Compound; Space group; System; Functional; Result; observed
monoclinic Cr₂CaGeO₆; Cc, No. 9; -; r2SCAN; magnetic moment 0.60 μB per atom; -
CsCl-type ZnY; -; -; PBE; "Poisson's ratio (Hill average) 0.271; longitudinal speed of sound in a polycrystal 4.175 km/s; transverse speed of sound in a polycrystal 2.340 km/s; elastic Debye temperature 273.7 K"; Debye temperature 306.8 K (single crystal, from elastic constants, single-crystal elastic constants)
orthorhombic Zn₅SSe₂Te₂; Imm2, No. 44; -2.4% uniaxial strain along [100], other dimensions held; Stillinger-Weber (force field); "energy relative to the unstrained cell 6.739 meV/atom; uniaxial stress, positive in tension -3.777 GPa"; -
orthorhombic ZrHfO₄; Cmmm, No. 65; +1.5% biaxial strain in the (001) plane, other dimensions held; PBE; static dielectric constant 41.2; Hf0.5Zr0.5O2 (alloy, mixed orthorhombic/tetragonal): static permittivity 61 (298 K, 10 nm ALD film, oxygen-deficient (0.1 s ozone dose), 1 kHz, zero bias, small-signal capacitance)